Simulation summary

r2SCAN+rVV10 predicts that MgBeZnAs2 (space group P3m1) has a formation energy of -0.39 eV/atom.
rev-vdW-DF2 predicts that SbS2ClF6 (space group #1) has a formation energy of -1.56 eV/atom.
r2SCAN+rVV10 gives NdThGeP (space group I41md) a formation energy of -1.36 eV/atom.
r2SCAN+rVV10 predicts that Li2Hg3S4 (space group #12) has a formation energy of -0.60 eV/atom.
DFT-PBEsol gives K2CoH7 (space group #186) a formation energy of -0.24 eV/atom.
DFT-r2SCAN predicts that Y5Ir3 (space group #193) has a formation energy of -0.78 eV/atom.
DFT-r2SCAN predicts that RbCr2OS2 (space group Pmma) has a formation energy of -1.47 eV/atom.
DFT-r2SCAN gives CeAl4 (space group #139) a formation energy of -0.34 eV/atom. In experiments on CeAl4 (phase not stated), the formation enthalpy is -39 kcal/mol (298 K).
r2SCAN+D4 gives Y6Bi2Se5S7 (space group #6) a formation energy of -1.83 eV/atom.
DFT-r2SCAN predicts that DyRh3B (space group Pm-3m) has a formation energy of -0.86 eV/atom.
DFT-HSE06 predicts that KLuBeF6 (space group #11) has a formation energy of -3.72 eV/atom.
DFT-r2SCAN predicts that Tl4TbTe5 (space group #166) has a formation energy of -0.62 eV/atom.
DFT-r2SCAN predicts that Na5PuO6 (space group #12) has a formation energy of -2.17 eV/atom.
DFT-r2SCAN predicts that TlIF6 (space group #146) has a formation energy of -1.73 eV/atom.
r2SCAN+rVV10 gives Cs2ScAlS4 (space group #82) a formation energy of -1.68 eV/atom.
r2SCAN+rVV10 gives Cs5InTe4 (space group #82) a formation energy of -1.12 eV/atom.
r2SCAN+rVV10 gives Ba3La2Sb2Se3 (space group #160) a formation energy of -2.00 eV/atom.
DFT-HSE06 gives Ba3Ga2N4 (space group #52) a formation energy of -0.56 eV/atom.
r2SCAN+U gives Ca2UMoO6 (space group #14) a formation energy of -3.19 eV/atom.
r2SCAN+U+rVV10 gives NaVWCl6 (space group #163) a formation energy of -1.45 eV/atom.
DFT-r2SCAN gives Pt2CuGa (space group #139) a formation energy of -0.52 eV/atom.
r2SCAN+U predicts that Rb2NaCoCl6 (space group #71) has a formation energy of -1.62 eV/atom.
optB86b-vdW gives TlAgS (space group #67) a formation energy of -0.21 eV/atom. Experimentally, TlAgS (Pnma) has a formation enthalpy of -72.91 kJ/mol (298 K, EMF).
DFT-r2SCAN predicts that LaGdO3 (space group #164) has a formation energy of -3.67 eV/atom.